compound  space group  system  method  remark  result  experiment
Mg2CdN2  I4/mmm  on the lattice of Mg2ZnN2  rev-vdW-DF2  -  near-Fermi-level density of states (DOS, window half-width ≈ 0.2 eV) 0.156 states/eV per atom  -
CoPS  Pmn2_1  -  HSE06 hybrid DFT  -  minimum optical phonon frequency ω_min at the Γ point (imaginary modes negative) 204.9 cm^-1  -
ordered MgTe0.75Se0.25  P6_3mc  -  MS2  -  calculated energy band gap 2.99 eV  -
CoNiZnZr  F-43m  -  DFT-LDA  -  near-Fermi-level density of states (DOS, window half-width ≈ 0.2 eV) 0.808 states/eV per atom; average Fermi velocity 3.235 10⁵ m/s  -
AgAuLaMg  R3m  -  r2SCAN meta-GGA  -  formation energy from the elements -0.54 eV/atom  -
Li3ScAs2  P-3m1  -  WC  -  calculated energy band gap 0.00 eV  -
Ba5O15Sb4  P-3m1  -  N12-SX  -  calculated lowest direct bandgap 1.151 eV  -
AgInZr2  Pmm2  -  DFT (PBEsol)  -  νH 0.357; longitudinal sound velocity vl (polycrystalline) 4.318 km s⁻¹; speed of sound (shear waves, polycrystal) 2.035 km s⁻¹; elastic Debye temperature θD 250.1 K  -
Ca2CuO4  I4/mmm  cell parameters taken from Sr2CuO4  HSE06 hybrid DFT  -  near-Fermi-level density of states (DOS, window half-width ≈ 0.2 eV) 0.100 states/eV per atom  -
HfSiTi  I4/mmm  -  r2SCAN meta-GGA  -  ρ 8.251 g/cm³; average nearest-neighbor distance 2.689 Å; lattice parameter a 3.746 Å; lattice constant c 14.60 Å; average distance from the Hf site to its 5 nearest neighbors 2.745 Å  -
Al6N2P2SbAs  P1  -  PET-MAD-S 1.6 (machine-learned potential)  without LO-TO splitting  ω_max(Γ) 671 cm^-1  -
Al2As3Ga  Imm2  at 3 GPa  PET-OMat-S (machine-learned potential)  -  V/N 22.7 Å³ per atom  -
TeO3  R-3c  +1.6% biaxial strain in the (10-10) plane  rMS-RPBEl  -  energy relative to the unstrained structure 4.415 meV/atom; ⟨σ∥⟩ (tension positive) 3.983 GPa  -
Ba2In2O5  Ima2  -  MACE-MPA-0 (machine-learned potential)  without LO-TO splitting  ω_max(Γ) 577 cm^-1  -
S2Zr  R-3m  +3% (0001) biaxial strain  vdW-DF2  -  V/N 26.3 Å³ per atom  -
Si5C  P3m1  at 2 GPa  SCAN+rVV10  -  V/N 16.3 Å³ per atom  -
CaCu2Pt3  P6/mmm  -  DFT (PBEsol)  -  elastic constant C44 62.45 GPa; direction-averaged Drude plasma frequency 4.034 eV; bare in-plane plasma frequency ωp,ab 3.926 eV; intraband plasma energy for polarisation parallel to the c axis 4.240 eV; direction-averaged resistivity scaling figure of merit (ρ0λ) 15.54 10⁻¹⁶ Ω m²; in-plane ρλ product 15.80 10⁻¹⁶ Ω m²  -
Ag2Al2Ga  P-3m1  cell parameters taken from Pd2GaAl2  r2SCAN meta-GGA  -  average nearest-neighbor distance 2.492 Å; average distance from the Ag site to its 11 nearest neighbors 2.715 Å  -
10H-SiC  P3m1  -  PET-OMat-S (machine-learned potential)  -  V/N 10.5 Å³ per atom  volume = 10.34 Å³/atom (diffraction)
As2Ga4PSb  P-4m2  -  r²SCAN+D3(BJ)  -  formation energy from the elements -0.36 eV/atom  -
GaAlBSb3  Imm2  -  DFT-LDA  doubtful: the gap is so narrow that the bands may be crossed or inverted  calculated lowest direct bandgap 0.035 eV  -
CV2  P-3m1  +1% strain applied along the [0001] axis  GFN1-xTB (tight binding)  -  minimum optical phonon frequency ω_min at the Γ point (imaginary modes negative) 147.2 cm^-1  -
AlPt2Ta  P4/mmm  -  vdW-DF3-opt1  -  near-Fermi-level density of states (DOS, window half-width ≈ 0.2 eV) 0.641 states/eV per atom; average Fermi velocity 4.591 10⁵ m/s; Voigt–Reuss–Hill shear modulus 66.35 GPa; E_VRH 181.5 GPa; elastic constant C11 276.6 GPa; elastic constant C12 188.3 GPa  -
MgOY3  Pm-3m  -  r2SCAN meta-GGA  -  ρ 4.511 g/cm³; average nearest-neighbor distance 2.618 Å; lattice parameter a 4.835 Å; average distance from the Y site to its 2 nearest neighbors 2.417 Å  -
AgNNi3  Pm-3m  -3% (001) biaxial strain  r2SCAN meta-GGA  -  ρ 9.378 g/cm³; average nearest-neighbor distance 2.014 Å; shortest Ag–neighbor distance in the first coordination shell 2.601 Å; maximum first-shell Ag–neighbour separation r_max 2.680 Å; lattice strain Δd/d0 of the (001) planes 2.852 %  -
AuBiRb2  Cmcm  -  r2SCAN meta-GGA  without LO-TO splitting  ω_max(Γ) 147 cm^-1  -
AlGa7N4P4  P3m1  -  PET-OMat-S (machine-learned potential)  without LO-TO splitting  ω_max(Γ) 614 cm^-1  -
Al2Mg2Se3Te2  P-3m1  -  rev-vdW-DF2  without LO-TO splitting  ω_max(Γ) 450 cm^-1  -
PbHg3ZnS5  R3m  -  HSE06 hybrid DFT  -  calculated energy band gap 0.95 eV  -
CuSbSr  P-6m2  cell parameters taken from SrPtSb  r2SCAN meta-GGA  -  average nearest-neighbor distance 2.899 Å; average distance from the Cu site to its 3 nearest neighbors 2.616 Å  -
Ru2SiV  P4/mmm  -  PET-MAD-S 1.6 (machine-learned potential)  -  B0 228 GPa  -
AsGa2InSb2  Imm2  +1.5% strain applied along the [001] axis  DFT (PBEsol)  -  V/N 28.6 Å³ per atom  -